defect chalcopyrite CdIn2Te4 by PBEsol+U => computed bandgap 0.78 eV; vs lab value: band gap 1.2 eV (295 K, photocurrent spectroscopy)
MgTl2SiSe4 (I-42m), -1% biaxial strain in the (001) plane by HSE => computed bandgap 1.20 eV
Cd2MgSTe2 (I-4m2) by HSE => computed bandgap 1.99 eV
BaScLiSSe2 (Cmcm), +1% biaxial strain in the (100) plane by HSE => computed bandgap 2.12 eV
Ba2SrSeO6 (Fm-3m) by DD-r2SCANH => computed bandgap 5.80 eV
In2Ga2BAs5 (I-4m2) by HISS => computed bandgap 1.00 eV
zinc blende HgSe (F-43m) by B1WC (remark: doubtful: the run may have ended in a false, metastable or unconverged electronic or spin state) => computed bandgap 0.43 eV; vs lab value: band gap 0.0 eV (zero-gap material)
MgTiCu2 (Fm-3m) by TM => computed bandgap 0.00 eV
HfPd2Cu (I4/mmm) by HSE => computed bandgap 0.00 eV
BaRhGa3 (I4mm) by GGA-PBEsol => computed bandgap 0.00 eV
Cd2MnI6 (P-31m), on the lattice of Ca2MnI6 by rVV10 => computed bandgap 1.17 eV
Hf4IrAu (P4/mmm), +3% uniaxial strain along [001] by TPSS => computed bandgap 0.00 eV